First-principles data

Calculations on ZrCrAl5 in P4/mmm with r2SCAN yield a nearest neighbours (Cr–Al) of 2.52 Å, a nearest neighbours (Al–Al) of 2.80 Å and a nearest neighbours (Zr–Al) of 2.91 Å.

With r2SCAN, we obtain for MnFeCo4Ga2 in R-3m (remark: metallic, and in good metals electrons carry most of the heat) a bulk over shear modulus of 1.91, a longitudinal sound speed of 6.02 km/s, a transverse sound speed of 3.34 km/s, a mean sound speed of 3.72 km/s, a Debye temperature of 492 K and a minimum lattice thermal conductivity of 1.4 W/(m K).

Calculations on K2Au2USe4 in C2/m with HSE06 yield a calculated least direct gap of 1.21 eV.

Calculations on CaCr2S4 in Imma with r2SCAN yield an energy above hull of 51 meV/atom, a cohesive energy of 4.38 eV/atom and a density of 3.31 g/cm³.

With r2SCAN, we obtain for Hf2Pt3Zn in P4mm a mean interband ε2 from 800 to 2500 nm of 13.

With HSE06, we obtain for Na2SrZnAs2 in Pmc2_1 a calculated band gap of 0.66 eV.

Calculations on CaV2O6 (calcium metavanadate) in C2/m with r2SCAN yield a gap slope with pressure of -9.9 meV/GPa, a calculated gap slope with log volume of 0.19 eV, a calculated least direct gap slope with log volume of 0.84 eV and a hydrostatic bulk modulus of 19.4 GPa. In experiments on it, the bulk modulus is 49.1 GPa (powder, high-pressure synchrotron X-ray diffraction).

With HSE06, we obtain for BaPd8O16 in Pc a sizes of the largest moments within atomic spheres (Pd) of 0.37 μB and a sizes of the largest moments within atomic spheres (O) of 0.12 μB.

With r2SCAN+rVV10, we obtain for Ba2FeS3 in Pnma a nearest neighbours (Fe–S) of 2.30 Å and a nearest neighbours (Ba–S) of 3.13 Å.

Calculations on MoRhPd4 in P2/m with r2SCAN yield a plasma frequency of 5.05 eV, a rms Fermi velocity of 4.03 ×10⁵ m/s, a resistivity times mean free path of 8.80 ×10⁻¹⁶ Ω m², a lowest plasma frequency of 3.57 eV, a highest plasma frequency of 6.32 eV and a resistivity times mean free path along best axis of 5.84 ×10⁻¹⁶ Ω m².

Calculations on CaFeCoAs2 in I-4m2 with r2SCAN yield a net magnetic moment of 0.00 μB per atom.

Calculations on CdC7H2O6·3H2O in P1 with r2SCAN yield an elastic constant (C11) of 56.9 GPa, an elastic constant (C12) of 29.1 GPa, an elastic constant (C13) of 30.2 GPa, an elastic constant (C22) of 37.5 GPa, an elastic constant (C23) of 29.4 GPa and an elastic constant (C33) of 80.2 GPa.